Computed values

monoclinic IrTi$_{3}$Si$_{4}$ (space group Pm, monoclinic), -2.25% uniaxial strain along [100], other dimensions held | PBE | calculated band gap: 0.00 eV
orthorhombic Ga$_{3}$P$_{2}$As (space group Imm2, orthorhombic) | PBEsol | calculated band gap: 1.29 eV
AsBrCd$_2$ (space group #156), at the lattice parameters of Cd$_2$AsCl | PBEsol | calculated band gap: 0.00 eV
cubic AlSb (space group F-43m, cubic) | PBE+SOC | calculated band gap: 1.02 eV; vs experimental value: band gap = 1.58 eV (zincblende, 300 K)
Ca2AlTaO6 (space group P4/mmm) | revTPSS | calculated band gap: 1.60 eV
rhombohedral W$_{3}$SnO$_{8}$ (space group R-3, rhombohedral) | TPSS | calculated band gap: 0.00 eV
Cu3Au-type SnPt$_{3}$, at 5 GPa | r2SCAN | calculated band gap: 0.00 eV
monoclinic ordered InTe$_{0.5}$Se$_{0.5}$ (space group Cm, monoclinic) | r2SCAN | calculated band gap: 0.40 eV
orthorhombic ordered Ga$_{0.5}$Al$_{0.5}$As (space group Pmc2$_{1}$, orthorhombic) | HSE06@PBE | calculated band gap: 1.75 eV
orthorhombic MgSiN$_{2}$ (space group Pna2$_{1}$, orthorhombic), -3% biaxial strain in the (100) plane | HSE06@PBE | calculated band gap: 5.78 eV; vs experimental value: unstrained MgSiN2 (Pna21): band gap = 5.6 eV (X-ray emission and absorption)
orthorhombic Ti$_{3}$SrBa$_{2}$O$_{9}$ (space group Pmm2, orthorhombic), +2% uniaxial strain along [010] | PBE0 | calculated band gap: 3.98 eV
rhombohedral ordered AlSe$_{0.5}$S$_{0.5}$ (space group R3m, rhombohedral), on the lattice of Ga2SeS | HSE06@PBE | calculated band gap: 1.88 eV
InGaPSb (space group P3m1) | r2SCAN+D3(BJ) | calculated band gap: 0.00 eV
cubic AlCs$_{3}$F$_{6}$ (space group Fm-3m, cubic), +0.5% uniaxial strain along [110] | PBE0@PBE | calculated band gap: 9.58 eV
CaGa2P2 (space group P63/mmc), at 1 GPa | HSE06@PBE | calculated band gap: 0.78 eV
anti-Ruddlesden-Popper Ca$_{4}$Sb$_{2}$O, -2% biaxial strain in the (001) plane | PBE0@PBE | calculated band gap: 2.31 eV
monoclinic Nb$_{2}$YLaO$_{8}$ (space group C2, monoclinic) | HSE06@PBE | calculated band gap: 5.53 eV
In3GaTeSe3 (space group P3m1) | r2SCAN+D4 | calculated band gap: 0.47 eV
monoclinic In$_{4}$ScYN$_{6}$ (space group Cm, monoclinic) | PBEsol0 | calculated band gap: 2.97 eV
AlVSe4, sheet | SCAN | calculated band gap: 0.00 eV
tetragonal SnCaCl$_{4}$ (space group P4/nmm, tetragonal) | LDA | calculated band gap: 2.70 eV
hexagonal ordered W$_{0.5}$Mo$_{0.5}$B$_{2}$ (space group P-6m2, hexagonal) | SCAN | calculated band gap: 0.00 eV
monoclinic HfZrCN (space group Cm, monoclinic), +3% biaxial strain in the (010) plane | PBE | calculated band gap: 0.00 eV
wurtzite ZnO (space group P6$_{3}$mc, hexagonal) | PBEsol+D3(BJ) | calculated band gap: 0.66 eV; vs experimental value: band gap = 3.2 eV (bulk)
tetragonal Ga$_{3}$Au (space group I4/mmm, tetragonal) | LDA | calculated band gap: 0.00 eV
hexagonal diamond Si (space group P63/mmc), +0.8% uniaxial strain along [0001] | HSE06 | calculated band gap: 1.04 eV; vs experimental value: unstrained Si (4-layer polytype, P63/mmc): band gap = 1.2 eV (optical transmission)
orthorhombic MoZr$_{3}$N$_{4}$ (space group Cmmm, orthorhombic), +0.75% uniaxial strain along [010] | r2SCAN | calculated band gap: 0.00 eV
orthorhombic SiO$_{2}$ (space group Ima2, orthorhombic), +1% uniaxial strain along [100] | HSE06@PBE | calculated band gap: 7.45 eV; vs experimental value: unstrained SiO2 (quartz, P3121): band gap = 9.0 eV (approximate)
In2GaAlN4 (space group Cm), +2% uniaxial strain along [100], other dimensions held | HSE06@PBE | calculated band gap: 1.61 eV
rhombohedral TiBi$_{2}$MgO$_{6}$ (space group R-3, rhombohedral), -1.5% biaxial strain in the (0001) plane | B3LYP | calculated band gap: 4.10 eV
orthorhombic TiGeO$_{4}$ (space group Cmmm, orthorhombic) | GW (G₀W₀@PBE) | calculated band gap: 2.67 eV
trigonal Hf$_{3}$S$_{4}$Se$_{2}$ (space group P-3m1, trigonal), P-3m1 order with 33% unlike pairs | B3LYP | calculated band gap: 1.67 eV